DFT results

Formula & Symmetry & Case & experiment & Theory & Remark & Volume [Å³/atom] \\
\hline
NiAu3 & P4/mmm & - & - & HSE & - & 15.7 \\
PdAlTe4 & C2/m & - & - & optB88-vdW & - & 26.5 \\
Ru3Zn2Ge & P2/m & - & - & HSE & - & 13.4 \\
Zr3Te2Se & R32 & - & - & PET-OMat-S (machine-learned potential) & - & 23.0 \\
SiAsS & P-1 & uniaxial [100] strain of -1.2% & - & PET-MAD-S 1.6+D3(BJ) (machine-learned potential) & - & 23.0 \\
γ′-TiCo3 & - & ε_biax = -1.5% in the (001) plane & unstrained TiCo3 (Pm-3m): volume = 11.38 Å³/atom (diffraction) & GGA-PBEsol & doubtful: the cells may be in different spin or electronic states, so their differences needn't come from the stated change & 10.9 \\
α-Bi2SeO5 & - & ε_biax = +3% in the (001) plane & unstrained Bi2SeO5 (Aem2): volume = 15.91 Å³/atom (293 K, diffraction) & SevenNet-l3i5+D3(BJ) (machine-learned potential) & - & 16.7 \\
TiVCo2Sb2 & P-4m2 & - & - & r2SCAN+rVV10 & - & 16.4 \\
K2NaInI4 & P2/m & - & - & PET-MAD-S 1.6 (machine-learned potential) & - & 40.8 \\
ordered ZnS0.8Te0.2 & R3m & - & - & r2SCAN+SOC & - & 21.2 \\
Ga2AlTe3 & C2/m & +1.2% uniaxial strain along [010] & - & PET-OMat-S+D3(BJ) (machine-learned potential) & - & 30.1 \\
c-BAs & - & uniaxial [001] strain of +3% & unstrained BAs (F-43m): volume = 13.63 Å³/atom (diffraction) & PBEsol+D3 & - & 14.0 \\
WS3 & P4/ncc & - & - & r²SCAN & - & 25.3 \\
Cu3Al2 & I4/mmm & - & - & GGA-PBEsol & - & 12.5 \\
BeCuAgGeTe4 & I-4 & - & - & r2SCAN+SOC & - & 27.3 \\
AcF2I & P-3m1 & - & - & HSE06+D3(BJ) & - & 23.3 \\
AuCu2SbS4 & I-42m & uniaxial [001] strain of +1% & - & PET-MAD-S 1.6 (machine-learned potential) & - & 20.7 \\
SrCa2O3 & P-3m1 & 6 GPa & - & MACE-MPA-0+D3(BJ) (machine-learned potential) & - & 14.1 \\
SrTaN2 & R-3m & - & - & HSE & - & 13.0 \\
In3GaB2As6 & P3m1 & - & - & MACE-MPA-0 (machine-learned potential) & - & 23.3 \\
VP & P-6m2 & - & VP (P63/mmc): volume = 13.62 Å³/atom (diffraction) & DFT-LDA & - & 12.6 \\
SrLaAg2Ga2 & P-3m1 & uniaxial [11-20] strain of -1.2% & - & GGA-PBEsol & doubtful: it relaxed to a cell whose proportions differ from the given one's by over 8% & 24.0 \\
rhombohedral Al4C3 & - & uniaxial [1-100] strain of -4.5% & unstrained Al4C3 (R-3m): volume = 11.42 Å³/atom (diffraction) & r²SCAN & - & 11.1 \\
GePb2Te3 & P-3m1 & 4 GPa & - & optB88-vdW & - & 30.1 \\